formula  symmetry  case  experiment  functional  result
LuYO$_{4}$  -  (010) film, film thickness ~7 Å, plane indexed on the ordered lattice  -  PBEsol  a-axis length 6.051 angstrom; b lattice parameter 6.753 angstrom; mean distance to the closest neighbouring atom 1.918 angstrom; thickness between the outermost atoms 5.582 angstrom
HfPd$_{6}$Ag  P4/mmm  gold dopant on a silver site, 1/4 substitution  -  r²SCAN  a-axis length 3.972 angstrom; length of lattice vector c 7.957 angstrom; average nearest-neighbor distance at the 12-coordinate dopant site 2.826 angstrom; relative change in mean atomic volume 0.067 %
IrAl$_{3}$  Pnma  silicon dopant on an aluminum site (site 1 of 2), 1/24 substitution  -  PBEsol  a-axis length 7.027 angstrom; b lattice parameter 7.633 angstrom; length of lattice vector c 4.704 angstrom; average nearest-neighbor distance at the 3-coordinate dopant site 2.504 angstrom; relative change in mean atomic volume -0.254 %
Al  I4/mmm  gold at a substitutional site, 1/36 substitution  -  r²SCAN  a-axis length 2.814 angstrom; length of lattice vector c 4.024 angstrom; average nearest-neighbor distance at the 12-coordinate dopant site 2.834 angstrom; relative change in mean atomic volume 0.072 %
W$_{3}$MoS$_{7}$Te  P3m1  selenium dopant on a tellurium site, 1/4 substitution  -  r2SCAN+D3(BJ)  a-axis length 3.202 angstrom; length of lattice vector c 25.21 angstrom; average nearest-neighbor distance at the 3-coordinate dopant site 2.509 angstrom; relative change in mean atomic volume -0.541 %
Al$_{7}$P$_{2}$As$_{5}$  I-4m2  zinc dopant on an aluminum site (site 2 of 4), 1/14 substitution  -  r²SCAN  a-axis length 3.964 angstrom; length of lattice vector c 39.49 angstrom; average nearest-neighbor distance at the 4-coordinate dopant site 2.431 angstrom; relative change in mean atomic volume -0.097 %
AuGa  P6$_{3}$/mmc  -  -  r²SCAN  a-axis length 3.871 angstrom; length of lattice vector c 5.763 angstrom; theoretical density 11.85 g/cc; mean distance to the closest neighbouring atom 2.659 angstrom; shortest interatomic distance 2.659 angstrom
Ba3CaTe4  Cmmm  -  -  r²SCAN  a-axis length 9.770 angstrom; b lattice parameter 13.81 angstrom; length of lattice vector c 4.882 angstrom
YMn2Al2C  P4/mmm  Si substituting for C, 1 in 4  -  r²SCAN  a-axis length 4.011 angstrom; length of lattice vector c 5.565 angstrom; average nearest-neighbor distance at the 4-coordinate dopant site 2.219 angstrom; relative change in mean atomic volume 4.253 %
BaCu$_{2}$In  R-3m  gallium dopant on an indium site, 1/8 substitution  -  r²SCAN  a-axis length 4.491 angstrom; length of lattice vector c 17.06 angstrom; average nearest-neighbor distance at the 6-coordinate dopant site 2.510 angstrom; relative change in mean atomic volume -1.252 %
rocksaline MgMoN$_{2}$  -  bromine dopant on a nitrogen site, 1/16 substitution  -  r²SCAN  a-axis length 2.950 angstrom; length of lattice vector c 10.85 angstrom; average nearest-neighbor distance at the 6-coordinate dopant site 2.407 angstrom; relative change in mean atomic volume 6.003 %
PtPd$_{2}$Ni$_{4}$  R3m  copper dopant on a nickel site (next to 6 Ni, 3 Pd and 3 Pt), x_Cu = 25%  -  PBEsol  a-axis length 2.649 angstrom; length of lattice vector c 43.67 angstrom; average nearest-neighbor distance at the 12-coordinate dopant site 2.641 angstrom; relative change in mean atomic volume 0.926 %
La$_{5}$NO$_{2}$S$_{4}$  P-1  germanium dopant on a nitrogen site, 1/4 substitution  -  HSE06  a-axis length 4.153 angstrom; b lattice parameter 8.223 angstrom; length of lattice vector c 16.67 angstrom; average nearest-neighbor distance at the 4-coordinate dopant site 2.769 angstrom; relative change in mean atomic volume 2.544 %
Au$_{2}$Ga$_{2}$Sn  P6$_{3}$/mmc  -  -  r²SCAN  a-axis length 4.282 angstrom; length of lattice vector c 12.83 angstrom
W$_{3}$Mo  Fm-3m  rhenium dopant on a tungsten site (next to 8 W), 1/24 substitution  -  r²SCAN  a-axis length 6.324 angstrom; average nearest-neighbor distance at the 8-coordinate dopant site 2.733 angstrom; relative change in mean atomic volume -0.258 %
W$_{2}$TiVO$_{8}$  Imm2  -  -  PBEsol  a-axis length 6.716 angstrom; b lattice parameter 6.722 angstrom; length of lattice vector c 5.609 angstrom; theoretical density 7.796 g/cc; mean distance to the closest neighbouring atom 1.937 angstrom; shortest interatomic distance 1.884 angstrom
SnZrNb2S8  P3m1  Pb substituting for Sn, 1 in 4  -  r2SCAN+D3(BJ)  a-axis length 3.534 angstrom; length of lattice vector c 23.49 angstrom; average nearest-neighbor distance at the 6-coordinate dopant site 2.612 angstrom; relative change in mean atomic volume 0.515 %
Ti$_{3}$Ta$_{4}$SiC$_{4}$  P3m1  hafnium dopant on a tantalum site (site 1 of 4), 1/16 substitution  -  r²SCAN  a-axis length 3.096 angstrom; length of lattice vector c 18.76 angstrom; average nearest-neighbor distance at the 12-coordinate dopant site 3.077 angstrom; relative change in mean atomic volume 0.886 %
Bi2TeO5  Aem2  -  a = 11.602, b = 16.461, c = 5.523 Å (diffraction, on the paper's own axes)  r2SCAN+D3(BJ)  a-axis length 11.57 angstrom; b lattice parameter 16.46 angstrom; length of lattice vector c 5.504 angstrom
In$_{4}$NPAs$_{2}$  P-42m  germanium dopant on an arsenic site, 1/8 substitution  -  r²SCAN  a-axis length 5.752 angstrom; length of lattice vector c 5.831 angstrom; average nearest-neighbor distance at the 4-coordinate dopant site 2.610 angstrom; relative change in mean atomic volume 0.193 %
FeCoNi$_{4}$  P3m1  ruthenium dopant on an iron site, x_Ru = 25%  -  r²SCAN  a-axis length 2.483 angstrom; length of lattice vector c 12.28 angstrom; average nearest-neighbor distance at the 12-coordinate dopant site 2.528 angstrom; relative change in mean atomic volume 1.263 %
FeSb$_{4}$  C2  cobalt dopant on an iron site, 1/6 substitution  -  r²SCAN  a-axis length 6.035 angstrom; b lattice parameter 12.22 angstrom; length of lattice vector c 6.572 angstrom; average nearest-neighbor distance at the 6-coordinate dopant site 2.580 angstrom; relative change in mean atomic volume 0.316 %
HfZrN  P3m1  O substituting for N, 1 in 9  -  r²SCAN  a-axis length 3.255 angstrom; length of lattice vector c 5.206 angstrom; average nearest-neighbor distance at the 6-coordinate dopant site 2.305 angstrom; relative change in mean atomic volume -0.247 %
Hg2SSe  I-42d  As substituting for Se, 1 in 10  -  r²SCAN  a-axis length 6.050 angstrom; length of lattice vector c 12.09 angstrom; average nearest-neighbor distance at the 4-coordinate dopant site 2.549 angstrom; relative change in mean atomic volume -0.300 %